DFT results

According to r2SCAN meta-GGA, Y₄As₃Te (space group Pm-3m) has an atomic volume of 26 Å3/atom. According to r2SCAN meta-GGA, K₂MgAu₉ (space group P2/m) has an atomic volume of 22 Å3/atom. According to r2SCAN meta-GGA, RbHf₂Zr₂N₅ (space group R-3m) has an atomic volume of 13 Å3/atom. At the r2SCAN meta-GGA level, Ca₈Y₂Ni₁₆GeSi₃ (space group P2₁/c) shows an atomic volume of 15 Å3/atom. According to HSE06 hybrid DFT, Sr₃AgAsO₆ (space group R-3c) has an atomic volume of 14 Å3/atom. According to r2SCAN meta-GGA, Mg₆SbPN₂ (space group P4/mmm) has an atomic volume of 15 Å3/atom. According to r2SCAN meta-GGA, Sc₃Mg₁₂Si (space group P2₁/m) has an atomic volume of 23 Å3/atom. At the r2SCAN+rVV10 level, CsSc4O2N3 (space group P63/mmc) shows an atomic volume of 13 Å3/atom. At the r2SCAN meta-GGA level, GaAlO3 (space group Pna21) shows an atomic volume of 9 Å3/atom. When Ta2O5 (Pmmm) is measured, the volume is 12.73 Å³/atom (diffraction). At the r2SCAN meta-GGA level, tantalum pentoxide (space group C2/c) shows an atomic volume of 12 Å3/atom. According to HSE06 hybrid DFT, CuHf3V8O24 (space group P-1) has an atomic volume of 13 Å3/atom. According to r2SCAN meta-GGA, Ni₄Al₃Si (space group R-3m) has an atomic volume of 12 Å3/atom. At the r2SCAN meta-GGA level, CaTi₃₆Si₁₇N₁₈ (space group P-6m2) shows an atomic volume of 12 Å3/atom. At the r2SCAN meta-GGA level, OsGa₂ (space group I4/mmm) shows an atomic volume of 14 Å3/atom. At the r2SCAN meta-GGA level, RbSc3Hf2N6 (space group P63/mmc) shows an atomic volume of 13 Å3/atom. At the HSE06 hybrid DFT level, PbNd₆O₄(PO₄)₄ (space group P-1) shows an atomic volume of 14 Å3/atom. When YTe (Fm-3m) is measured, the volume is 28.30 Å³/atom (diffraction). At the r2SCAN meta-GGA level, rock-salt yttrium monotelluride shows an atomic volume of 29 Å3/atom. According to GGA-PBEsol, CaV₃Sb₄ (space group Fmmm) has an atomic volume of 20 Å3/atom. According to r2SCAN meta-GGA, HeLa₈N₈ (space group F-43m) has an atomic volume of 18 Å3/atom. At the r2SCAN meta-GGA level, NiPt₂Be₃ (space group P-3m1) shows an atomic volume of 11 Å3/atom. In experiments on CdS (F-43m), the volume is 24.81 Å³/atom (diffraction). At the r2SCAN+rVV10 level, cadmium sulfide (space group P6₃/mmc) shows an atomic volume of 20 Å3/atom. At the r2SCAN meta-GGA level, Y3AgO6 (space group P-1) shows an atomic volume of 13 Å3/atom. At the r2SCAN+U level, Ti11RuO24 (space group C222) shows an atomic volume of 12 Å3/atom. At the r2SCAN+rVV10 level, Li₄HgCdSn₂S₈ (space group Pm) shows an atomic volume of 22 Å3/atom.